Sc₂(CN₂)₃ (scandium carbodiimide) in R3̄c, No. 167, point defect Agᵢ | r²SCAN | Ag-induced change in net cell magnetic moment (one atom added): 1 μB
KGe₂N₃ in Cmc2₁, No. 36 | evGW0 from r²SCAN | minimum vertical QP gap in eigenvalue-only self-consistent GW with fixed W (evGW0): 3.79 eV
SnPt₇Si₂ in I4/mmm, No. 139, (116) face | RPBE | C adsorption energy (RPBE): 2.55 eV | O adsorption energy (RPBE): 0.52 eV | RPBE adsorption energy difference E_ads(C) − E_ads(O): 2.03 eV
1T-zirconium disulphide | a fit to the RPA's screening (on r²SCAN's bands) | range-separation parameter of the model dielectric function: 1.28 Å⁻¹
BeK₂GeTe₄ in I4̄2m, No. 121 | r²SCAN+rVV10 | ΔHf: -0.67 eV/atom
CuFe₂Ge₂ in Pmma, No. 51, compare: mixture | RPBE against the same mixture relaxed again | RPBE energy relative to the mixture of competing phases: -20 meV per atom
Ta₁₆CrMg₇O₄₈ in Fmmm, No. 69 | PBEsol | largest atom-resolved magnetic moment: 2.66 μB | saturation magnetization: 0.06 T | absolute value of the spin polarization at EF: 66 % | ferromagnetic stabilization energy relative to the lowest competing magnetic order: 4 meV per magnetic atom
Bi₂GeO₅ in Cmc2₁, No. 36 | DD-r²SCANH with spin-orbit coupling | calculated bandgap: 4.19 eV [lab value: Bi2GeO5 (orthorhombic, Cmc21): optical gap 3.35 eV (powder, nanostructure, from absorption edge near 370 nm, nanosheet microflowers, UV-vis diffuse reflectance)]
InAsTe₃ in R3m, No. 160 | HSE06 | calculated bandgap: 1.00 eV
ZrIn₇Ag₈Te₈Se₈ in C2, No. 5 | r²SCAN+rVV10 | shear modulus G: 11 GPa | tensile modulus: 32 GPa
Ga2GeSe in I-42d | rev-vdW-DF2 | volume: 24.4 Å^3/atom
Al₁₆Ni₇ZnO₃₂ in Cm, No. 8 | r²SCAN+U | net magnetic moment μ: 0.04 Bohr magnetons per atom
Ag₂Pd₃Ba in P6/mmm, No. 191, (112̄1) face | RPA, on RPBE's structures | oxygen adsorption energy in the random phase approximation: 0.37 eV
CoZr₂ in I4/mcm, No. 140 | r²SCAN | largest atom-resolved magnetic moment: 0.87 μB | saturation magnetization: 0.00 T | absolute value of the spin polarization at EF: 0.00 % | ferromagnetic stabilization energy relative to the lowest competing magnetic order: -20 meV per magnetic atom
DySiO in R3̄m, No. 166 | DD-r²SCANH (remark: 4f levels left out) | DD-r2SCANH minimum direct gap minus fundamental gap: 0.43 eV
Sc4HfN5 in C2/m, (31-2) surface, slab: large | the study of adsorption in BEEF-vdW (on RPBE's structures) | σ_BEEF-vdW(ΔE_ads(H)): 0.26 eV
Al2CrF9 in P-3m1 | r²SCAN+U | largest atom-resolved magnetic moment: 2.40 μB | saturation magnetization: 0.00 T | ferromagnetic stabilization energy relative to the lowest competing magnetic order: -1 meV per magnetic atom
Rh₂Ni₃ in Immm, No. 71 | OFR2 | largest atom-resolved magnetic moment: 0.82 μB | saturation magnetization: 0.74 T | absolute value of the spin polarization at EF: 39 % | ferromagnetic stabilization energy relative to the lowest competing magnetic order: 10 meV per magnetic atom
ceria (ceric oxide) | r²SCAN | compression modulus: 192 GPa [lab value: bulk modulus 202 GPa (cubic fluorite, high-pressure powder XRD)]
Co₅TiSc₄ in P4/mmm, No. 123 | r²SCAN | shear modulus G: 71 GPa | tensile modulus: 175 GPa
SnZrMg₂ in P4/nmm, No. 129 | r²SCAN | net magnetic moment μ: 0.00 Bohr magnetons per atom
defect chalcopyrite HgAl2Se4 in I-4 | HSE06 | calculated direct band gap: 2.46 eV | calculated band gap in the presence of spin-orbit coupling: 2.32 eV
Cu₂GeSe₂S in Cc, No. 9 | PBEsol with ACBN0's U's | calculated energy gap Eg at the ACBN0 level: 0.19 eV
Cr₃V₃Si₂ in R32, No. 155 | r²SCAN | ΔHf: -0.39 eV/atom